Calculated properties

With GGA-PBEsol, we obtain for Ba₃Mg₅Ge₄ in P4̄3m, No. 215 an atomic volume of 29.1 Å3/atom.

Calculations on ZnAlSbTe in R3m, No. 160 with PET-OMat-S (machine-learned potential) yield a lowest ω_opt(Γ) (< 0 if imaginary) of 47.07 1/cm, a mean phonon thermal conductivity κ_ph at a temperature of 300 K of 12.47 W/mK, a κ_L perpendicular to c at room temperature of 12.09 W/mK, a c-axis lattice thermal conductivity at room temperature of 13.22 W/mK and an average κ_L at room temperature (isotopically pure) of 12.86 W/mK.

Calculations on KRh₂P₂ in I4/mmm, No. 139 with GGA-PBEsol yield a ΔE_f of -0.76 eV/atom.

With PET-OMat-S (machine-learned potential), we obtain for V₂Ag₂C in R3̄m, No. 166 a lowest ω_opt(Γ) (< 0 if imaginary) of 61.92 1/cm.

With LDA, we obtain for Cu3Au-type MnNi₃ (uniaxial strain ∥ [110]: -1%) a DOS near E_F (about ±0.2 eV) of 1.057 states/eV per atom, an average v_F of 2.566 10⁵ m/s, a spin polarisation of the electronic states near the Fermi level of 1.79 % and a max. atomic spin moment m_s of 3.376 Bohr magnetons. In the lab, unstrained MnNi3 (Pm-3m) shows an ordered moment of 3.2 μB (for Mn, ordered alloy).

Calculations on MgCd3O4 in P-43m with PBEsol+D3 yield a lowest ω_opt(Γ) (< 0 if imaginary) of 74.42 1/cm.

Calculations on ZrRhAl₂ in Cmcm, No. 63 with r²SCAN yield a room-temperature resistivity of 37.8 μΩ cm.

With GGA-PBEsol, we obtain for GaAlS₃ in R3c, No. 161 a hole eff. mass (directional harmonic avg.) of 0.603 mₑ, a G_VRH of 44.63 GPa, a polycrystalline Young's modulus (Hill) of 116.4 GPa, an elastic stiffness constant C11 of 170.9 GPa and an elastic stiffness constant C12 of 77.43 GPa.

Calculations on Au₂ZnGeTe₄ in I4̄, No. 82 with vdW-DF-cx yield an atomic volume of 30.1 Å3/atom.

Calculations on trigonal lithium niobate with TM yield an atomic volume of 10.5 Å3/atom. When LiNbO3 (R3c) is measured, the volume is 10.55 Å³/atom (diffraction).

With GGA-PBEsol, we obtain for MnOsAl in P4/nmm, No. 129 an elastic stiffness constant C33 of 287.7 GPa, an elastic stiffness constant C44 of 201.4 GPa, a ν_H of 0.272, an aggregate compressional wave velocity V_P of 5.998 km/s, a v_t (polycrystal) of 3.357 km/s and a Θ_D (elastic) of 480.1 K.

Calculations on Ca₄Cu₃AuGa₂ in Cm, No. 8 (-1% biaxial strain parallel to (001)) with HSE yield an atomic volume of 21.5 Å3/atom.

With HSE06+D3(BJ), we obtain for InTe in R-3m (-1.6% biaxial strain in the (0001) plane) a calculated energy band gap of 1.09 eV. Experimentally, unstrained InTe (tetragonal TlSe-type, I4/mcm) has a band gap of 0.4 eV (77 K, scanning tunnelling spectroscopy).

With HSE, we obtain for PbSi₂CGe₂ in P3m1, No. 156 an elastic stiffness constant C33 of 195.8 GPa, an elastic stiffness constant C44 of 50.69 GPa, a ν_H of 0.213, an aggregate compressional wave velocity V_P of 5.372 km/s, a v_t (polycrystal) of 3.244 km/s and a Θ_D (elastic) of 391.7 K.

With HSE, we obtain for TiZrS₃Se in Cm, No. 8 a calculated lowest direct bandgap of 0.982 eV.

With HSE, we obtain for Sr5CaMg2Ag4 in I4/mmm a calculated energy band gap of 0.00 eV.

With r²SCAN, we obtain for CuGa3P2S2 in P-4m2 a ΔE_f of -0.61 eV/atom.

With HSE, we obtain for Ba₂Pd₂SiGe₅ in Amm2, No. 38 a calculated energy band gap of 0.00 eV.

With SG4, we obtain for TaNb₂Sb₃ in Imm2, No. 44 an atomic volume of 20.6 Å3/atom.

With GGA-PBEsol, we obtain for CsKH₂S₂ in Pm, No. 6 an effective mass of electrons of 0.38 mₑ.

Calculations on cesium aluminum molybdate (CsAlMo₂O₈) in P3̄m1, No. 164 with r²SCAN (remark: without LO-TO splitting) yield a highest phonon wavenumber at q = 0 (without LO–TO splitting) of 1016 1/cm.

With PBEsol+D3(BJ), we obtain for ordered In₀.₂Al₀.₈P in Cm, No. 8 a ΔE_f of -0.43 eV/atom.

With mBEEF, we obtain for A15 Mo₃Ir (uniaxial strain ∥ [111]: -1%) an atomic volume of 14.9 Å3/atom.

With PET-OMAD-S (machine-learned potential), we obtain for Hg₂Zn₂Se₃S in C2, No. 5 an atomic volume of 24.4 Å3/atom.